According to GGA-PBEsol, LiInO2 (lithium indate) (I4_1/amd) (+2.4% biaxial strain in the (001) plane) has a lattice constant a of 4.443 Å, a lattice constant c of 8.967 Å, a density of 5.769 g/cm³, a mean distance to the nearest neighbour of 2.166 Å, a shortest distance from O to its first shell of neighbours of 2.146 Å and a longest distance from O to its first shell of neighbours of 2.224 Å. As measured, unstrained LiInO2 (I41/amd) has a = 4.312, c = 9.342 Å (single crystal, diffraction).